First-principles data

Mg2ZrTi3O10 [Cm] / DFT-r2SCAN / cell volume per atom: 11.9 Å³/atom
Tl3H2Cl [Immm], at 1.5 GPa / DFT-HSE06 / cell volume per atom: 21.4 Å³/atom
tellurium [P3_121], at 2 GPa / PET-OMAD-S (machine-learned potential) (remark: doubtful: it relaxed to a cell whose proportions differ from the given one's by over 8%) / cell volume per atom: 30.0 Å³/atom [measured: Te (P3221) at ambient pressure: volume 33.77 Å³/atom (diffraction)]
BaAgBi [P-6m2] / MS-PBEl / cell volume per atom: 34.1 Å³/atom [measured: BaAgBi (P63/mmc): volume 32.17 Å³/atom (293 K, diffraction)]
gallium antimonide-I, +2.4% biaxial strain in the (111) plane / DFT-PBEsol / cell volume per atom: 29.5 Å³/atom
Hf3Pt3Ge2C [I-4m2] / r2SCAN+rVV10 / cell volume per atom: 18.1 Å³/atom
Be2Cd3S3Te2 [R3m] / PET-OMat-S (machine-learned potential) / cell volume per atom: 24.9 Å³/atom
Tl3VSe4 [I-43m], +1.5% biaxial strain in the (111) plane / PET-OMAD-S (machine-learned potential) / cell volume per atom: 28.2 Å³/atom
Pb4SSe2Te [R3m] / DFT (LDA) / cell volume per atom: 27.6 Å³/atom
V5Ge [Cmmm] / DFT-r2SCAN / cell volume per atom: 13.3 Å³/atom
PdPtAuCu2 [Cm] / BEEF-vdW / cell volume per atom: 15.1 Å³/atom
SnSb2S2Te2 [R3m], +1.6% uniaxial strain along [1-100] / r2SCAN+rVV10 / cell volume per atom: 28.5 Å³/atom
SrMg2Bi2 [P-3m1] / DFT-PBEsol / cell volume per atom: 31.3 Å³/atom
Ga4Te2SeS [R3m] / vdW-DF-C09 / cell volume per atom: 26.7 Å³/atom
CaWO4 [P2/c], +1.6% biaxial strain in the (100) plane / DFT-PBEsol / cell volume per atom: 12.9 Å³/atom [measured: unstrained CaWO4 (I41/a): volume 13.02 Å³/atom (298 K, diffraction)]
Co8SnGe [C2/m] / DFT-PBEsol / cell volume per atom: 12.7 Å³/atom